DFT results

Crystal  Space group  System  Method  Remark  Result  experimental value
LaCeCu2Sn2  P-3m1  1 + 1 superlattice  SevenNet-0 (machine-learned potential)  -  G_VRH 20.95 GPa; E_Hill 56.35 GPa; highest Γ-point phonon frequency of the simulation cell 159.3 cm⁻¹  -
chalcopyrite-type zinc germanium diphosphide  -  -  SevenNet-l3i5 (machine-learned potential)  -  V/N 20.5 Å³/atom  volume = 20.05 Å³/atom (diffraction)
Ru2NiPtGeSi3  Pm  1 + 1 superlattice  MACE-MPA-0 (machine-learned potential)  -  heat of formation -0.53 eV per atom  -
VS2 (vanadium(IV) sulfide)  -  two-dimensional crystal, two layers, turned 180°, S over a hollow  DFT (LDA)  -  calculated energy band gap 0.00 eV  -
w-aluminium nitride  -  -  GLLB-SC  -  hole effective mass (harmonic mean over directions) 0.741 m0  -
Cd3HgSeSTe2  P3m1  1 + 1 superlattice  PET-MAD-S 1.6 (machine-learned potential)  -  second-order elastic constant C44 7.84 GPa; highest Γ-point phonon frequency of the simulation cell 259.0 cm⁻¹; Hill-averaged Poisson ratio 0.384; polycrystalline longitudinal elastic wave velocity v_l 3.115 km s⁻¹; transverse acoustic velocity v_T in polycrystalline form 1.354 km s⁻¹; elastic-constant Debye temperature T_D 144.7 K  -
Ga2PSb  R3m  -  DFT-PBE  -  V/N 25.3 Å³/atom  -
SnSiCS  -  sheet, two layers, parallel, Sn over S  PBE+D3(BJ)  -  a-axis length 3.480 Å; average nearest-neighbor distance ⟨d_NN⟩ 2.010 Å; height difference Δz between the highest and lowest atoms 11.77 Å; vertical separation of the two layer centers 7.857 Å  -
ZrSSe  -  two-dimensional crystal, two layers, turned 180°, S over Zr  DFT (LDA)  -  calculated energy band gap 0.37 eV  -
4H-ZnS  P63mc  -  DFT-PBEsol  -  a-axis length 3.787 Å; c-axis lattice parameter 12.40 Å; volumetric mass density 4.204 g/cm3; average nearest-neighbor distance ⟨d_NN⟩ 2.320 Å; average distance from S to its 4 nearest neighbors 2.321 Å  a = 3.814, c = 12.46 Å (4H); ZnS (α (hexagonal), P63mc): density = 4.09 g/cm³ (theoretical density)
Bi2AlRuO6  R3  2 + 2 superlattice  DFT-r2SCAN  -  highest spin magnetic moment among all atomic sites 0.835 μ_B  -
ZnCdHg2S2Te2  P3m1  2 + 2 superlattice  PBEsol+D3  -  calculated energy band gap 0.00 eV  -
ordered Mo0.5W0.5N  P-3m1  1 + 1 superlattice  DFT-PBE  -  B_0 364 GPa  -
YTaSi2  Pmc21  -  DFT (LDA)  -  density of states N(E) averaged over approximately E_F ± 0.4 eV 0.344 states/eV per atom  -
Bi2SeTe2  -  sheet  DFT-PBE  doubtful  conduction band minimum below the vacuum level 4.81 eV  -
CuI (copper monoiodide)  -  two-dimensional crystal, two layers, turned 180°, I over I  r2SCAN+D3(BJ)  -  calculated lowest direct band-gap energy E_dir 2.319 eV  -